Computed values

La₅Ge₃ in P6₃/mcm by r2SCAN+D3 => formation enthalpy -0.82 eV per atom
YAuGe in P6₃mc by LAK => formation enthalpy -0.79 eV per atom
orthorhombic perovskite lanthanum scandium oxide by PBEsol => formation enthalpy -3.62 eV per atom
CeSn₃ in Pm3̄m by r2SCAN+rVV10 => formation enthalpy -0.58 eV per atom; vs measured: formation enthalpy -49.08 kcal/mol (AuCu3 type, 298 K, DTA)
FeB-type zirconium monosilicide by PBEsol => formation enthalpy -1.03 eV per atom; vs measured: formation enthalpy -37 kcal/mol, or -0.802 eV/atom (FeB type, 298 K)
Ti2AlC MAX phase in P63/mmc by vdW-DF2 => formation enthalpy -0.65 eV per atom
ScRh3 in Pm-3m by PBEsol => formation enthalpy -0.59 eV per atom; vs measured: formation enthalpy -207 kJ/mol (give or take 0.015, by direct synthesis calorimetry)
D022 niobium trialuminide in I4/mmm by PBEsol => formation enthalpy -0.42 eV per atom
Ag₈SnSe₆ in Pmn2₁ by PBEsol => formation enthalpy -0.11 eV per atom; vs measured: formation enthalpy -320 kJ/mol, or -0.221 eV per atom (from the EMF of concentration cells)
KCu₃S₂ in C2/m by HSE06+D3 => formation enthalpy -0.61 eV per atom
Na2ZnGe2Se6 in I4/mcm by HSE06 => formation enthalpy -0.72 eV per atom
Na₂B₈O₁₃ (sodium octaborate) in P2₁/c by LAK => formation enthalpy -2.54 eV per atom; vs measured: formation enthalpy -2.6599 eV/atom (298 K)
L12 trinickel aluminide by PBEsol => formation enthalpy -0.44 eV per atom; vs measured: formation enthalpy -36.6 kcal/mol (L1_2)
RbAuCl₄ (rubidium tetrachloroaurate(III)) in C2/c by r2SCAN, corrected for spin-orbit coupling => formation enthalpy -1.15 eV per atom; vs measured: formation enthalpy -614 kJ/mol (isoperibol solution calorimetry)
marcasite ruthenium diphosphide by HSE06+D3 => formation enthalpy -0.90 eV per atom
rhombohedral LaAlO3 in R-3c by HSEsol => formation enthalpy -3.56 eV per atom; vs measured: formation enthalpy -3588 kJ/mol for La2Al2O6 (298 K)